Formula; Space group; Case; experimental value; Theory; Remark; Result
monoclinic NiGe2; C2/m; -; -; PBEsol; -; ΘD (elastic) 358.0 K
tetragonal Co2Rh2Y4BC; I4/mmm; -; -; HSE06; doubtful; volume per atom 18 Å3/atom
tetragonal NiCo3Ta2Si4; P-4m2; at the lattice parameters of Hf2Co3NiSi4; -; PBEsol; -; magnetization M 0.1 μB/atom
U2OsC2; I4/mmm; -; -; PBEsol; -; "average DOS within approximately ±0.2 eV of the Fermi level 1.583 states/eV per atom; maximum spin magnetic moment on a single atom 0.037 Bohr magnetons"
Sn4HgSe2Te3; R3m; -; -; AM05; doubtful: it includes the strain energy of another functional's geometry; ΔHf -0.3 eV atom⁻¹
triclinic C5H6N2S5; P-1; -; -; r²SCAN+D3(BJ); -; volume per atom 14 Å3/atom
hexagonal Co6BSn2; P-62m; -; -; PBEsol; -; calculated VBM–CBM gap 0.0 eV
Fe; Fm-3m; +3.6% shear strain between [001] and [110]; unstrained Fe (Im-3m): saturation moment per atom 2.22 μB (magnetization); PBEsol+SOC; -; magnetization M 0.4 μB/atom